DFT results

Task: estimate the DFT-r2SCAN result for Fe4Ni2CdGa intermetallic (P-4m2).
Answer: magnetic moment per atom 1.43 μB per atom

Task: estimate the DFT-PBEsol result for Lu4Si3GeO14 (R-3m).
Answer: m_h* (harmonic average over directions) 1.409 mₑ

When C26H8Br2F14N2O4 (P-1) at ambient pressure is measured, the volume is 11.57 Å³/atom (100 K, diffraction).
Q: What does rVV10 give for C26H8Br2F14N2O4 (P-1) (at 2 GPa)?
A: The V/N is 10.2 Å³/atom.

Task: estimate the r²SCAN+rVV10 result for HfWSnS6 (R-3).
Answer: V/N 21.9 Å³/atom